{"compound": "ordered Zn0.25Cd0.75S", "space_group": "P-43m, no. 215", "system": "P-43m order", "method": "HSE06@PBE", "computed band gap [eV]": 2.12}
{"compound": "β-TiLi2O3", "method": "GGA-PBE", "volume [Å³/atom]": 9.0, "experiment": "volume = 8.86 Å³/atom (diffraction)"}
{"compound": "MoPtNiAl3", "space_group": "Amm2", "system": "+2.4% uniaxial strain along [100]", "method": "r²SCAN", "volume [Å³/atom]": 13.9}
{"compound": "Zr2TiC", "space_group": "P63/mmc", "method": "SevenNet-0 (machine-learned potential)", "bulk modulus B [GPa]": 105}
{"compound": "EuZn2CSe", "space_group": "P3m1", "system": "-1% biaxial strain in the (0001) plane", "method": "GGA-PBE", "magnetic moment [μB per atom]": 1.40}
{"compound": "ordered In0.5Ga0.5S0.25Se0.75", "space_group": "P3m1, no. 156", "method": "SCAN", "harmonic average of the effective mass of holes over crystal directions [m0]": 0.338}
{"compound": "CaCl2", "system": "2D slab, -1.2% biaxial strain in its plane", "method": "r²SCAN", "VBM depth below vacuum [eV]": 8.64}
{"compound": "AlMgSe2I", "space_group": "P2/m, no. 10", "system": "+5.4% shear strain between [001] and [010]", "method": "PBE0@PBE", "remark": "doubtful: the k-points may have missed a band edge, or a crossing of bands", "computed band gap [eV]": 2.66}
{"compound": "ordered RuGe0.25Si0.75", "space_group": "R3, no. 146", "system": "-1.5% biaxial strain in the (0001) plane", "method": "GGA-PBEsol", "remark": "doubtful: the gap is so narrow that the bands may be crossed or inverted", "computed lowest direct band-gap energy E_dir [eV]": 0.219}
{"compound": "Mg2STe", "space_group": "P3m1", "system": "+2% biaxial strain in the (11-20) plane", "method": "MACE-MPA-0+D3(BJ) (machine-learned potential)", "lowest zone-centre optic mode frequency (negative when imaginary) [cm-1]": 58.03}
{"compound": "TiHfMgSrO6", "space_group": "Pmm2, no. 25", "method": "GGA-PBE", "remark": "doubtful", "harmonic average of the effective mass of holes over crystal directions [m0]": 1.721}
{"compound": "InNiZr2Li", "space_group": "Cmmm, no. 65", "system": "-0.5% biaxial strain in the (001) plane", "method": "MACE-MPA-0 (machine-learned potential)", "strain energy [meV atom⁻¹]": 0.177, "direction-averaged in-plane stress σ_ip (positive for tension) [GPa]": -0.284}
{"compound": "ordered Hf0.5Ti0.5Si2", "space_group": "C2/m, no. 12", "method": "WC", "N(E) within ~0.4 eV of E_F [states/eV per atom]": 0.261}
{"compound": "Fe2EuAs2", "space_group": "I4/mmm, no. 139", "method": "r²SCAN", "remark": "doubtful", "N(E) within ~0.2 eV of E_F [states/eV per atom]": 0.871, "electron spin polarization in an energy window around E_F [%]": -17.20}
{"compound": "TaSbO5", "space_group": "Pmc21, no. 26", "method": "r²SCAN", "density ρ [g/cm^3]": 6.631, "mean distance to the closest neighbouring atom [angstrom]": 1.920, "lattice parameter a [angstrom]": 3.826, "lattice parameter b [angstrom]": 3.856, "lattice constant c [angstrom]": 12.99, "average of the 5 shortest interatomic distances from the Sb site [angstrom]": 1.948}
{"compound": "NbTaC2", "space_group": "P4/mmm", "method": "PET-OMAD-S (machine-learned potential)", "Hill-averaged shear modulus G_H [GPa]": 142.4, "Young's modulus (Voigt–Reuss–Hill average) [GPa]": 367.1, "elastic constant C11 [GPa]": 471.3, "elastic constant C12 [GPa]": 264.6, "elastic constant C13 [GPa]": 132.9, "elastic constant C33 [GPa]": 602.9}
{"compound": "Sn2PdAu", "space_group": "P-3m1, no. 164", "system": "on the lattice of AuCuSn2", "method": "DFT-LDA", "computed band gap [eV]": 0.00}
{"compound": "cubic AlF3", "system": "-0.75% biaxial strain in the (111) plane", "method": "MACE-MPA-0 (machine-learned potential)", "volume [Å³/atom]": 12.0, "experiment": "unstrained AlF3 (R-3c): volume = 10.90 Å³/atom (diffraction)"}
{"compound": "CsW2C6", "space_group": "Fd-3m", "method": "PET-MAD-S 1.6 (machine-learned potential)", "volume [Å³/atom]": 20.7}
{"compound": "NaH6SO6F", "space_group": "R3, no. 146", "method": "HSEsol", "computed band gap [eV]": 6.44}
{"compound": "Zn2Pd3", "space_group": "Cmcm", "system": "on the lattice of Ti2Pd3", "method": "r²SCAN", "computed band gap [eV]": 0.00}
{"compound": "epsilon-FeSi", "system": "-3% uniaxial strain along [001]", "method": "GGA-PBEsol", "strain energy [meV atom⁻¹]": 11.34}
{"compound": "ZnCl2", "space_group": "Pnnm, no. 58", "method": "HSE06@PBE", "computed lowest direct band-gap energy E_dir [eV]": 4.748}
{"compound": "Cu5Ni2", "space_group": "R-3m, no. 166", "method": "MEAM (force field)", "remark": "without LO-TO splitting", "top zone-centre optical mode [cm-1]": 253}
{"compound": "ferruccite (NaBF4)", "space_group": "Cmcm", "system": "+2.4% shear strain between [010] and [001]", "method": "GGA-PBEsol", "remark": "without LO-TO splitting", "top zone-centre optical mode [cm-1]": 1086}
{"compound": "Bi", "space_group": "C2/m", "method": "LAK", "N(E) within ~0.2 eV of E_F [states/eV per atom]": 0.507, "⟨v_F⟩ [10⁵ m/s]": 12.22}
{"compound": "AlB2-type ZrB2", "method": "PW91", "remark": "without LO-TO splitting", "top zone-centre optical mode [cm-1]": 780}
{"compound": "t-Te", "system": "-2.25% uniaxial strain along [11-20]", "method": "PET-OMAD-S (machine-learned potential)", "remark": "without LO-TO splitting", "top zone-centre optical mode [cm-1]": 121, "experiment": "unstrained Te (crystalline tellurium (helical chains), P3121): highest zone-centre phonon = 144 cm⁻¹ (Raman spectroscopy)"}
{"compound": "Sc3C2F", "space_group": "P-3m1, no. 164", "method": "SevenNet-0 (machine-learned potential)", "remark": "without LO-TO splitting", "top zone-centre optical mode [cm-1]": 634}
{"compound": "KSb2NbO6", "space_group": "P4mm, no. 99", "method": "PBE+D3(BJ)", "density ρ [g/cm^3]": 4.950, "mean distance to the closest neighbouring atom [angstrom]": 2.087, "lattice parameter a [angstrom]": 3.811, "lattice constant c [angstrom]": 10.89, "average of the 4 shortest interatomic distances from the K site [angstrom]": 2.774}
{"compound": "B27 TiSi", "method": "SCAN", "N(E) within ~0.2 eV of E_F [states/eV per atom]": 0.254}
{"compound": "GeSiCSn", "space_group": "P3m1, no. 156", "system": "-3% biaxial strain in the (0001) plane, other dimensions held", "method": "GGA-PBEsol", "mean distance to the closest neighbouring atom [angstrom]": 2.066, "minimum first-shell distance around Sn [angstrom]": 2.199, "longest Sn bond length in the first coordination shell [angstrom]": 2.199}